First-principles data

| Crystal | Symmetry | System | Functional | Remark | Result | measured |
|---|---|---|---|---|---|---|
| ordered SnTe0.5Se0.5 | R3m | - | r2SCAN+rVV10 | - | calculated density 6.24 g cm⁻³; decomposition energy ΔEd (compound minus competing phases) 24 meV/atom; cohesive energy per atom 3.36 eV/atom | - |
| Ba2 Br1 N1 | P-3m1 | - | r2SCAN+rVV10 | - | theoretical minimum direct energy gap 1.67 eV | - |
| intermetallic SrCa2Cd | Cmcm | wavelength: 532, thickness: 10 | PBEsol | - | lowest plasma energy ħω_p over all polarisations 2.31 eV; Ep,mid/Ep,max of the three principal plasma energies 0.76; spectral reflectance at 532 nm 67 %; −Re(ε)/Im(ε) at a wavelength of 532 nm 1.48; CIE L* 86; color coordinate a* -1 | - |
| InNbO3 (indium niobium oxide) | R3m | - | HSE06 | - | theoretical band-gap energy 1.31 eV | - |
| I1 N3 Rb2 | I4/mmm | - | HSE06 | - | theoretical minimum direct energy gap 5.71 eV | - |
| Li2 O6 Sb1 Ta1 | R3 | - | DD-r2SCANH with spin-orbit coupling | - | smallest vertical gap relative to the band gap Eg, both from DD-r2SCANH 0.41 eV | - |
| Sr2AgSi3 | Fmmm | - | r2SCAN | - | ΔEf -0.53 eV/atom | - |
| Ti2Nb2CuGe (titanium niobium copper germanide) | F222 | - | PBEsol | - | magnetization M 0.00 μB/atom | - |
| LiAlI4 (lithium aluminum iodide) | Pmn2_1 | - | r2SCAN+rVV10 | without LO-TO splitting | highest optical phonon frequency at Γ 364 cm^-1 | - |
| Zn2Pt3O8 (zinc platinum oxide) | P2/m | - | r2SCAN | - | calculated density 9.20 g cm⁻³; decomposition energy ΔEd (compound minus competing phases) 67 meV/atom; cohesive energy per atom 4.17 eV/atom | - |
| YbBr2 (ytterbium bromide) | Pnnm | - | r2SCAN+rVV10 | - | smallest principal value of the lattice thermal conductivity tensor at 300 K from the Boltzmann transport equation with r²SCAN 0.93 W/mK; relative coherence contribution to the lattice thermal conductivity at 300 K (dispersion-corrected r2SCAN) 8 %; mean relative phonon linewidth at 300 K (dispersion-corrected r2SCAN) 3.9 %; κL anisotropy (max/min) at 300 K from the r²SCAN phonon BTE 1.31; Λ at κ_cum/κL = 0.5 (r2SCAN phonon BTE, 300 K) 12.7 nm; average LTC at 300 K excluding isotope scattering, from r2SCAN Boltzmann transport calculations 1.08 W/mK | - |
| B1 Cs1 S1 Te1 | C2/m | - | r2SCAN+rVV10 | without LO-TO splitting | highest optical phonon frequency at Γ 890 cm^-1 | - |
| Zr3Pd4As4 | P-43m | - | HSE06 | - | theoretical band-gap energy 0.90 eV | - |
| intermetallic Hf6Al7 | R-3m | - | PBEsol, at 300 K with vibrations | - | vibrationally corrected PBEsol equilibrium volume at 300 K 18.06 A^3/atom | - |
| K3VO4 (potassium vanadium oxide) | I-43m | gap: G0W0 | the Bethe-Salpeter equation (on r2SCAN's bands, from G0W0's gap) | - | theoretical first bright exciton energy (based on the G0W0 gap) 4.35 eV | - |
| ThSi2-type YSi2 | - | - | anisotropic Eliashberg theory in PBEsol | - | anisotropic Eliashberg Tc 4.7 K | - |
| CuZn2GaS4 (copper zinc gallium sulfide) | P-42m | temperature: 300 | r2SCAN | - | maximum directional lattice thermal conductivity at 300 K from the Boltzmann transport equation with r2SCAN 16.38 W/mK; average LTC at 300 K excluding isotope scattering, from r2SCAN Boltzmann transport calculations 16.31 W/mK; r2SCAN BTE 4ph share of heat-carrying phonon scattering at T = 300 K 14 %; Λ at κ_cum/κL = 0.5 (r2SCAN phonon BTE, 300 K) 239.8 nm | - |
| Zr3Cu4Si4 | Immm | - | r2SCAN | - | theoretical band-gap energy 0.00 eV | - |
| InS (indium sulfide) | Pnnm | - | HSE06 | - | theoretical minimum direct energy gap 2.65 eV; calculated density 4.78 g cm⁻³; decomposition energy ΔEd (compound minus competing phases) 18 meV/atom | smallest direct gap 2.58 eV (orthorhombic, single crystal, 10 K, optical absorption), density 5.2 g/cm³ (orthorhombic, 298 K) |
| NaGaSe2 | I4/mcm | - | a calculation of effective masses (r2SCAN on HSE06+D3's structure, without spin-orbit coupling) | - | effective hole mass mh* along the direction of smallest mass 0.50 m0; largest principal effective mass of holes 1.42 m0; splitting between the top two valence bands at the VBM 0.59 eV; minimum CB to CB+1 separation ΔE_min around the CBM 2.21 eV; minimum splitting between the top two valence bands near the VBM 0.35 eV; r2SCAN mean effective mass m* of the heavier carrier type 0.64 m0 | - |
| Ba1 Br1 H1 S1 | R3m | - | r2SCAN, of the electrons alone, at long wavelengths | - | birefringence Δn 0.044; RI 1.756 | - |
| SrOsRhP2 (strontium osmium rhodium phosphide) | P3_221 | - | PBEsol, quasi-harmonic to first order | - | mean linear CTE (300–1000 K, PBEsol) 7.7 ppm/K; mean linear thermal expansivity at 300 K calculated with the PBEsol functional 7.0 ppm/K; PBEsol Grüneisen parameter γ at 300 K 1.45; (∂P/∂T)_V at 300 K from PBEsol 2.99 MPa/K | - |
| Cs2Pt3Se4 (cesium platinum selenide) | Fmmm | - | r2SCAN+rVV10 | - | V/N 28.5 A^3/atom | - |
| intermetallic BaAu2Bi2 | P2_1/m | - | PBE | - | V/N 29.7 A^3/atom | - |
| Ba2 Br2 F4 O2 U1 | C2/m | - | HSE06 | - | theoretical band-gap energy 1.99 eV | - |
| Rb3(N3)Cl2 | C2/m | - | r2SCAN | - | dn_avg/dP 32.47 10⁻³ per GPa; maximum Brillouin figure of merit n⁷p²/(ρv) 833.8 10⁻⁹ m² s/kg | - |
| LiScCdP2 | P3m1 | - | r2SCAN+rVV10 | - | decomposition energy ΔEd (compound minus competing phases) 89 meV/atom | - |
| NiCuAl2Si2 | R-3m | - | r2SCAN | - | calculated density 4.56 g cm⁻³; decomposition energy ΔEd (compound minus competing phases) 62 meV/atom; cohesive energy per atom 4.46 eV/atom; density of states at the Fermi level 0.18 per eV per atom | - |
| intermetallic CaY5Cu2Zn2 | P4/mmm | - | r2SCAN | - | magnetization M 0.11 μB/atom | - |
| SrAlSi3 (strontium aluminum silicide) | I4mm | - | r2SCAN, for the best-conducting or the mean polarisation | - | lowest plasmon energy ħω_p (highest-conductivity or averaged polarization) 14.44 eV | - |
| LuAcS3 (lutetium actinium sulfide) | Pnma | gap: HSE06, wavelength: 589, thickness: 500 | PBEsol | - | theoretical Kane parameter Ep for the transition across the lowest direct bandgap 0.00 eV | - |
| intermetallic Na2MgPt3 | R-3m | - | r2SCAN | - | calculated density 10.04 g cm⁻³; cohesive energy per atom 4.00 eV/atom; density of states at the Fermi level 0.34 per eV per atom | - |